Simulation summary

DD-RSH-CAM run on C3Cl4Se2 (P2_1/m) finished: calculated largest spacing between adjacent energy levels near the Fermi level = 3.449 eV, calculated HOMO-LUMO gap = 3.449 eV
r2SCAN run on BiAsSe3 (R3m) (remark: doubtful: it includes the strain energy of another functional's geometry) finished: formation energy per atom = -0.2 eV atom⁻¹
PBEsol run on InSn4Sr (Immm), (0 1 0)-oriented surface, 14.0 Å film finished: E_vac − E_F = 4.0 eV
HSE06 run on tetragonal YNbO4 (I41/a) finished: calculated bandgap energy = 5.6 eV; vs measured: YNbO4 (monoclinic fergusonite, C2/c): band gap 4.55 eV (powder, UV-vis diffuse reflectance)
LDA run on Pb8S4TeSe3, sheet (remark: doubtful: it includes the strain energy of another functional's geometry) finished: mixing energy relative to isostructural Pb2SSe and Pb2STe sheets = 0.658 meV per atom
HSE06 run on AlIrPdZr (F-43m), (1 1 0)-oriented surface, 9.0 Å film finished: E_vac − E_F = 4.1 eV
HSE06+D3(BJ) run on Pt3S2Se3Te (Cm), 2D slab, 3 layers finished: calculated lowest direct bandgap = 0.719 eV
r2SCAN run on CaAl4 (I4/mmm), Cd substituting for Ca, 1 in 9 finished: lattice parameter a = 4.300 Å, c = 11.32 Å, mean dopant–neighbour distance over the 16 closest atoms = 3.410 Å, change in cell volume per atom = -0.401 %
r2SCAN run on BLaNi3Pd (P6/mmm), Co_Ni, 1 in 18 finished: lattice parameter a = 5.159 Å, c = 7.155 Å, mean dopant–neighbour distance over the 2 closest atoms = 1.987 Å, change in cell volume per atom = -0.162 %
HSE06 run on AuBa2Ge3In4 (P-4m2) finished: DOS within ~0.4 eV of E_F = 0.315 states/eV per atom
HSE12s run on rubidium hydrosulfide (P2_1/m), (0 1 0)-oriented surface, 5.0 Å film finished: E_vac − E_CBM = 1.5 eV
MACE-MPA-0 (machine-learned potential) run on CdPb4S4Te (Immm) finished: max. Γ phonon freq. (computed cell) = 232.2 cm^-1